Calculated properties

| crystal | space group | system | method | remark | result | measured |
|---|---|---|---|---|---|---|
| Hf3Pt | Pm-3n | (211) facet | DFT (r2SCAN) | - | surface energy 1.91 J/m2 | - |
| Ti3Ru6AlGe2 | Immm | - | DFT (r2SCAN) | - | volume 13.8 Å³/atom | - |
| Ni4CoTe8 | P-3m1 | - | DFT (r2SCAN) | - | shear modulus 31 GPa; Young's modulus 80 GPa | - |
| Ta7C6 | I4/mmm | - | DFT (r2SCAN) | - | formation energy -0.64 eV/atom | - |
| fct iron platinum | - | - | DFT (r2SCAN) | - | volume 13.9 Å³/atom | volume 13.70 Å³/atom (diffraction) |
| HfNiH3 | Pnma | - | DFT (r2SCAN) | - | formation energy -0.36 eV/atom | - |
| BaMn4O8 | I4/m | - | DFT (r2SCAN) | - | shear modulus 62 GPa; Young's modulus 167 GPa | - |
| GaI (gallium monoiodide) | Cmcm | H in an interstitial position | r²SCAN, against HSE06's band edges | relaxed again to a volume 13% larger than its try's | defect's donor level, below the conduction-band bottom 0.79 eV; defect's acceptor level, above the valence-band top 1.48 eV; defect's deepest level, from the nearer band edge 0.79 eV; formation energy of interstitial H⁺ at the valence-band top -0.07 eV | - |
| PbGe7O16 | C2 | no spin | hybrid DFT (HSE06) | - | calculated band gap 4.19 eV | - |
| Er6Pd2Pt | P-62m | - | BEEF-vdW | - | formation energy -0.68 eV/atom | - |
| ZnGe2O5 | Cmcm | - | hybrid DFT (HSE06) | - | volume 10.7 Å³/atom | - |
| MgW6O12 | R-3 | - | DFT (r2SCAN) | - | energy above competing phases 45 meV/atom | - |
| Co2PdPt | P4/mmm | - | DFT (r2SCAN) | - | formation energy -0.06 eV/atom | - |
| Lu5W2N5 | I4/mmm | compare: mixture | PBEsol against the same mixture relaxed again | - | energy in PBEsol above the mixture of its competing phases 64 meV per atom | - |
| VW | Cmmm | (010) facet | DFT (r2SCAN) | - | surface energy 3.16 J/m2 | - |
| Li4ZnTeO6 | C2 | - | hybrid DFT (HSE06) | - | magnetic moment 0.00 μB/atom | - |